Calculated properties

compound; symmetry; case; method; remark; result; experiment
rhombohedral CoPtGeSi3; R3m; -; LDA; doubtful: it includes the strain energy of another functional's geometry; formation energy -0.45 eV per atom; -
monoclinic Tl2YBiS4; P2/m; -; r2SCAN; -; "density 6.467 g/cm³; mean distance to the nearest neighbour 2.889 Å; lattice constant a 7.076 Å; lattice constant b 4.064 Å; lattice constant c 7.813 Å; β of the conventional cell 107.4 °"; -
cubic BaSrCrNbO6; F-43m; AFM, alternating (111) planes; r2SCAN; -; "largest spin moment on one atom 2.756 μB; energy relative to the ferromagnetic start -27.11 meV per Cr atom"; -
monoclinic MoSeTe; Pm; -; MS1; -; density of states within about 0.4 eV of the Fermi level 0.278 states/eV per atom; -
B6NP5; Pmm2; -; r²SCAN+D4; -; computed band gap 1.10 eV; -
orthorhombic Ta2Nb3Pd; Cmmm; -; MACE-MPA-0 (machine-learned potential); -; formation energy -0.09 eV per atom; -
cubic NbFe3; Pm-3m; -; MS-B86bl; -; volume 12.2 Å³ per atom; -
tetragonal CuGa4AlTe8; P-42m; uniaxial [001] strain of +3%, laterally clamped; HSE06; -; computed band gap 0.99 eV; -
CI3F3Si; C2/m; -; DD-RSH-CAM; -; computed smallest direct gap 6.010 eV; -
CoPd3Pt3; R3m; spins alternating (0001) planes; PBEsol; -; "lattice constant a 2.720 Å; lattice constant c 46.73 Å; density 16.02 g/cm³; mean distance to the nearest neighbour 2.663 Å"; -
C2H6Hg2O6Se2; C2/c; at 6 GPa; r²SCAN+D3(BJ); -; mean electron effective mass 0.47 electron masses; -
monoclinic CuWS4; P2/c; at 2 GPa; r2SCAN; -; volume 17.9 Å³ per atom; -
orthorhombic HfNbLiCuSn4; Pmm2; -; optB86b-vdW; -; formation energy -0.20 eV per atom; -
orthorhombic CCl4; Cmc2_1; -; rev-vdW-DF2; -; volume 25.6 Å³ per atom; -
cubic Co; Pm-3n; -; LDA; -; volume 10.2 Å³ per atom; Co (Fm-3m): volume = 11.13 Å³/atom (diffraction)
tetragonal Ru5Mo3; P4/mmm; same cell size and shape as W5Mo3; SevenNet-l3i5 (machine-learned potential); -; "elastic constant C44 47.61 GPa; Poisson's ratio (Hill average) 0.394; longitudinal speed of sound in a polycrystal 4.582 km/s; transverse speed of sound in a polycrystal 1.919 km/s; elastic Debye temperature 256.1 K"; -
triclinic In4Hf2WO12; P1; -; PET-MAD-S 1.6 (machine-learned potential); without LO-TO splitting; highest zone-center phonon frequency 758 cm⁻¹; -
monoclinic CdSnBe2Te4; C2; -; PBEsol; without LO-TO splitting; highest zone-center phonon frequency 480 cm⁻¹; -
tetragonal PtAlIn; P4/nmm; -; r2SCAN; -; density of states within about 0.2 eV of the Fermi level 0.367 states/eV per atom; -
Ir3B2; Imma; -; r2SCAN; -; longest distance from Ir to its first shell of neighbours 2.324 Å; -
rhombohedral Hg4ZnSe2Te3; R3m; -; Stillinger-Weber (force field); -; volume 30.1 Å³ per atom; -
rhombohedral EuCa6; R-3; +2.4% isotropic strain within the (0001) plane; HSE06; doubtful: the average over energy may be far from the value at the Fermi level itself, and can even change the other way; density of states within about 0.2 eV of the Fermi level 1.003 states/eV per atom; -
CrN; I4/mmm; +1% biaxial strain in the (110) plane; HSE06; -; largest spin moment on one atom 2.743 μB; unstrained CrN (orthorhombic, Pnma): ordered moment = 2.4 μB (for Cr)
tetragonal Lu3PdNi2; P4/mmm; same cell size and shape as Sc3PdNi2; PBEsol; -; bulk modulus 174 GPa; -
tetragonal Ti5Te4; I4/m; -; PET-OMAD-S (machine-learned potential); -; volume 20.7 Å³ per atom; volume = 21.65 Å³/atom (diffraction)
monoclinic Ba4Sn2Sb5; P2/m; -; r2SCAN; -; formation energy -0.85 eV per atom; -
trigonal FePb2C6N6; P-3; -; LDA; -; volume 15.2 Å³ per atom; -
tetragonal Mn2FeRh2CoAl2; P-4m2; -; r2SCAN; -; net magnetic moment 1.40 μB per atom; -
Hf2V3Mo2; R-3m; -; MACE-MPA-0 (machine-learned potential); -; lowest optical phonon at the zone centre (negative if imaginary) 80.04 cm⁻¹; -
monoclinic NbFe2Co8; C2/m; +5.4% [010]/[100] shear strain; PBEsol; -; net magnetic moment 1.28 μB per atom; -
rhombohedral Cr3Zn3O8; R-3m; -; PBEsol; -; formation energy -1.80 eV per atom; -
Pb3Zn2S5; I-4m2; -; HSE06; -; computed band gap 0.96 eV; -